DFT results

SiS2 in P4_2/nmc
functional: r2SCAN+rVV10
V/N: 20.9 Å³/atom
experimental value: SiS2 (I-42d): volume 21.34 Å³/atom (diffraction)

Ba2TeSe5 in Cmm2
functional: r2SCAN meta-GGA
V/N: 29.8 Å³/atom

Zr6Ru6OsAl in R-3
functional: r2SCAN meta-GGA
V/N: 16.8 Å³/atom

Cs3K2Mg4F13 in I4/mmm
functional: r2SCAN+rVV10
V/N: 14.6 Å³/atom

Na3Ga3SiSe8 in P422
functional: r2SCAN+rVV10
V/N: 24.6 Å³/atom

SrCu7W8O32 in C2
functional: r2SCAN+U
V/N: 11.3 Å³/atom

B8 MgTe, no spin
functional: r2SCAN+rVV10
V/N: 26.0 Å³/atom
experimental value: MgTe (P63mc): volume 32.42 Å³/atom (diffraction)

Cu3VO4 in I-42m
functional: r2SCAN meta-GGA
V/N: 11.5 Å³/atom

V4Mn5Co in C2/m
functional: r2SCAN meta-GGA
V/N: 12.9 Å³/atom

Bi2Ni5Co4S8 in C2/m
functional: r2SCAN+rVV10
V/N: 14.9 Å³/atom

Na5Ta12N20 in C2/m
functional: r2SCAN meta-GGA
V/N: 12.0 Å³/atom

LiBa2WO6 in Fm-3m
functional: r2SCAN meta-GGA
V/N: 13.7 Å³/atom

CsBa11La4Au24Zn8 in P6/mmm
functional: r2SCAN meta-GGA
V/N: 27.3 Å³/atom

ZrCo2Al5 in I4/mmm
functional: r2SCAN meta-GGA
V/N: 14.3 Å³/atom

LiMg15Al2Te18 in P-1
functional: r2SCAN meta-GGA
V/N: 33.6 Å³/atom

Ca6NiAu5 in P4/mmm
functional: r2SCAN meta-GGA
V/N: 22.8 Å³/atom

Rb3InSb2 in Ibam
functional: r2SCAN meta-GGA
V/N: 44.0 Å³/atom

Ge6Si6TeS23 in P1
functional: r2SCANh
V/N: 23.7 Å³/atom

Pt3Ga2Si4 in P4/mbm
functional: r2SCAN meta-GGA
V/N: 16.0 Å³/atom

LiYGe in F-43m
functional: r2SCAN meta-GGA
V/N: 23.9 Å³/atom

Hf2Pd12Cu2I3 in P-4m2
functional: r2SCAN+rVV10
V/N: 18.6 Å³/atom

2H-BaMnO3 in P6_3/mmc
functional: r2SCAN meta-GGA
V/N: 13.6 Å³/atom
experimental value: volume 13.54 Å³/atom (diffraction)

WMoSe4 in Ama2
functional: r2SCAN+rVV10
V/N: 21.6 Å³/atom

Be8(SeO5)(SeO4)7 in P1
functional: r2SCAN meta-GGA
V/N: 12.9 Å³/atom